DFT results

Crystal & Symmetry & System & Method & Result & lab value \\
\hline
pyrite-type iridium(IV) oxide & - & substitutional Cr on the Ir site (Cr$_{\mathrm{Ir}}$), 1 of 8 replaced & PBEsol & D(E) averaged from about 0.4 eV below to about 0.4 eV above E$_{F}$ 0.536 states/eV per atom; spin polarization near the Fermi level 9.20 %; net spin magnetisation per cell 0.400 μ_B; maximum local spin moment 1.699 μ_B & - \\
delta′-Ti2N & I41/amd & - & r2SCAN & density of states at the Fermi energy 0.410 states/eV per atom & - \\
orthorhombic platinum monosilicide & - & - & SevenNet-l3i5 (machine-learned potential) & volume 15 Å^3/atom & volume = 14.79 Å³/atom (diffraction) \\
orthorhombic NiCuO$_{4}$ & Imma & - & PBEsol & magnetization M 0.1 Bohr magnetons per atom & - \\